First-principles data

HfTiMoCo in P4mm
functional: optB88-vdW
cell volume per atom: 15.8 Å³ per atom

hexagonal Fe3Sn, -0.5% uniaxial strain parallel to [1-100]
functional: r2SCAN
cell volume per atom: 14.1 Å³ per atom
lab value: unstrained Fe3Sn (P63/mmc): volume 13.98 Å³/atom (diffraction)

Au2P2Se3S in P1
functional: rVV10
cell volume per atom: 24.1 Å³ per atom

NiCu2 in P-62m
functional: EAM (force field)
cell volume per atom: 12.0 Å³ per atom

Co4FeNi3 in Im-3m
functional: SevenNet-l3i5 (machine-learned potential)
cell volume per atom: 11.2 Å³ per atom

Li3TaTe4 in P-43m
functional: r2SCAN
cell volume per atom: 36.4 Å³ per atom

hafnium silicate in I4_1/amd, (110) in-plane biaxial strain of +2%
functional: SevenNet-l3i5 (machine-learned potential)
cell volume per atom: 11.2 Å³ per atom
lab value: unstrained HfSiO4 (I41/amd): volume 10.73 Å³/atom (diffraction)

Ba3PdO4 in I4/mmm
functional: PBEsol
cell volume per atom: 17.6 Å³ per atom

Sc2ZrTiAg8 in I4/mmm
functional: PBEsol
cell volume per atom: 17.7 Å³ per atom

TiMoSi4 in P4/mmm
functional: PBEsol
cell volume per atom: 13.5 Å³ per atom

SnPb3S3Se in Pmmm
functional: r2SCAN+SOC
cell volume per atom: 26.6 Å³ per atom

calcium chromate in I4_1/amd
functional: PET-MAD-S 1.6 (machine-learned potential)
cell volume per atom: 13.6 Å³ per atom
lab value: volume 13.89 Å³/atom (diffraction)

CrB-type vanadium monoboride
functional: PET-OMAD-S (machine-learned potential)
cell volume per atom: 8.9 Å³ per atom
lab value: volume 9.16 Å³/atom (295 K, diffraction)

VIr5 in Cmmm
functional: r2SCAN
cell volume per atom: 14.0 Å³ per atom

Cd7STe6 in R-3m
functional: PBEsol
cell volume per atom: 25.9 Å³ per atom

HfNb2CN2 in I4mm
functional: MACE-MPA-0 (machine-learned potential)
cell volume per atom: 11.4 Å³ per atom